We ran DFT-PBE on the As_Ge defect in GeCSi6 [#146] (on 1 of 4 sublattice sites) and found that its cell length a is 8.935 Å, its lattice parameter c is 5.577 Å, its mean distance between the dopant and its 4 nearest neighbours is 2.301 Å and its relative change in mean atomic volume is 0.146 %.
We ran DFT-PBE on Mg6AlSn [P-6m2] and found that its cell length a is 6.274 Å and its lattice parameter c is 5.142 Å.
When FeB-type TiSi [Pnma] is calculated with DFT-r2SCAN, the cell length a is 6.512 Å, the lattice parameter b is 3.635 Å and the lattice parameter c is 4.992 Å. In experiments on it, a = 6.55, b = 3.64, c = 4.99 Å (published cell of synthetic TiSi, on the paper's own axes).
We ran DFT-r2SCAN on the tin silicide Sn3Si4 [#8] and found that its cell length a is 7.212 Å, its lattice parameter b is 4.164 Å and its lattice parameter c is 24.38 Å.
We ran DFT-PBE on anatase-type SnO2 [#141] and found that its cell length a is 4.056 Å, its lattice parameter c is 10.38 Å, its crystal density is 5.863 g/cc, its avg. NN distance rNN is 2.087 Å and its minimum interatomic distance is 2.087 Å. Experimentally, SnO2 (cassiterite, P42/mnm) has a density of 6.99 g/cm³ (gem-quality mineral).
When the Sb_Si defect in Si (on 1 of 32 sublattice sites) is calculated with DFT-PBEsol, the cell length a is 5.461 Å, the mean distance between the dopant and its 4 nearest neighbours is 2.571 Å and the relative change in mean atomic volume is 1.418 %.
When Al4Sb3Bi [P-4m2] is calculated with DFT-PBE, the cell length a is 4.440 Å, the lattice parameter c is 12.56 Å, the crystal density is 4.574 g/cc, the avg. NN distance rNN is 2.713 Å and the average distance between Sb and its 4 nearest neighbours is 2.707 Å.
When the Ta_Nb defect in Nb2CN [#164] (biaxial ε∥ = +2% on (0001), doping level 1/18) is calculated with DFT-PBEsol, the cell length a is 3.073 Å, the lattice parameter c is 5.369 Å, the mean distance between the dopant and its 6 nearest neighbours is 2.216 Å and the relative change in mean atomic volume is 0.021 %.
We ran DFT-PBE on L10 AgAu and found that its cell length a is 2.909 Å, its lattice parameter c is 4.209 Å, its crystal density is 14.21 g/cc, its avg. NN distance rNN is 2.909 Å and its minimum interatomic distance is 2.909 Å.
We ran DFT-PBEsol on the titanium oxide TiO2 [#137] and found that its cell length a is 3.363 Å, its lattice parameter c is 5.132 Å, its crystal density is 4.569 g/cc, its avg. NN distance rNN is 1.888 Å and its average distance between Ti and its 4 nearest neighbours is 1.888 Å. Measurements on TiO2 (phase not stated) find a density of 4.23 g/cm³ (fully dense).
When the Hf_Nb defect in K2SbNbO6 [#123] (on 1 of 4 sublattice sites) is calculated with DFT-PBEsol, the cell length a is 4.010 Å, the lattice parameter c is 7.971 Å, the mean distance between the dopant and its 6 nearest neighbours is 2.062 Å and the relative change in mean atomic volume is 1.530 %.
When LaY3O6 [P3m1] is calculated with DFT-r2SCAN, the cell length a is 3.730 Å and the lattice parameter c is 11.83 Å.
We ran DFT-r2SCAN on the Mg_Ga defect (site 1 of 3) in gallium aluminum antimonide Ga3Al2Sb5 [#8] (16.7% Mg substitution) and found that its cell length a is 14.47 Å, its lattice parameter b is 4.366 Å, its lattice parameter c is 10.72 Å, its mean distance between the dopant and its 4 nearest neighbours is 2.765 Å and its relative change in mean atomic volume is 1.395 %.
When the As_S defect in MgPbSSe [#160] (on 1 of 7 sublattice sites) is calculated with DFT-PBE, the cell length a is 4.046 Å, the lattice parameter c is 20.25 Å, the mean distance between the dopant and its 3 nearest neighbours is 2.796 Å and the relative change in mean atomic volume is 0.275 %.
We ran PBE+D3(BJ) on the manganese bismuth telluride MnBi2Te4 [#166] and found that its cell length a is 4.280 Å and its lattice parameter c is 40.35 Å. In experiments on MnBi2Te4 (R-3m), a = 4.324, c = 40.888 Å (295 K, X-ray powder diffraction).
When FeB-type LaSi [Pnma] is calculated with DFT (LDA), the cell length a is 8.304 Å, the lattice parameter b is 3.929 Å, the lattice parameter c is 5.946 Å, the crystal density is 5.718 g/cc, the avg. NN distance rNN is 2.781 Å and the minimum interatomic distance is 2.470 Å. In experiments on it, a = 8.392, b = 3.999, c = 6.062 Å (X-ray diffraction, on the paper's own axes) and the density is 5.386 g/cm³ (orthorhombic, X-ray density).
When SnSiO4 [#65] is calculated with DFT-PBE, the cell length a is 6.327 Å, the lattice parameter b is 6.504 Å, the lattice parameter c is 2.977 Å, the crystal density is 5.714 g/cc, the avg. NN distance rNN is 1.854 Å and the minimum interatomic distance is 1.776 Å.
We ran DFT-PBEsol on the Si_P defect in sodium aluminum phosphide Na3AlP2 [#15] (on 1 of 8 sublattice sites) and found that its cell length a is 9.060 Å, its lattice parameter b is 13.33 Å, its lattice parameter c is 5.997 Å, its mean distance between the dopant and its 2 nearest neighbours is 2.512 Å and its relative change in mean atomic volume is 1.180 %.
When intermetallic TiMoCoAu [#99] is calculated with DFT-PBE, the cell length a is 3.167 Å, the lattice parameter c is 5.989 Å, the crystal density is 11.05 g/cc, the avg. NN distance rNN is 2.625 Å and the minimum interatomic distance is 2.517 Å.
When zinc-blende ZnS is calculated with DFT-PBEsol, the cell length a is 5.355 Å. In experiments on ZnS (F-43m), a = 5.409 Å (cubic).
When the Zn_Sb defect (site 5 of 5) in BiSb5Se3Te6 [#1] (on 1 of 10 sublattice sites) is calculated with r2SCAN+rVV10, the cell length a is 4.200 Å, the lattice parameter b is 11.06 Å, the lattice parameter c is 11.19 Å, the mean distance between the dopant and its 6 nearest neighbours is 2.935 Å and the relative change in mean atomic volume is -1.672 %.
We ran DFT-r2SCAN on Na4HgP2 [R-3m] and found that its cell length a is 4.966 Å and its lattice parameter c is 25.52 Å. In the lab, it shows a = 5.008 Å (single crystal, single-crystal X-ray diffraction).
When the O_N defect (next to 2 Al and 4 Sc) in aluminum scandium nitride AlSc4N5 [#87] (on 1 of 15 sublattice sites) is calculated with DFT-PBEsol, the cell length a is 6.916 Å, the lattice parameter c is 4.437 Å, the mean distance between the dopant and its 6 nearest neighbours is 2.253 Å and the relative change in mean atomic volume is -0.329 %.
When the Ga_Si defect (site 2 of 4) in Si6C5Ge [#25] (8.33% Ga substitution) is calculated with DFT-r2SCAN, the cell length a is 3.137 Å, the lattice parameter b is 9.779 Å, the lattice parameter c is 4.606 Å, the mean distance between the dopant and its 3 nearest neighbours is 1.993 Å and the relative change in mean atomic volume is 1.260 %.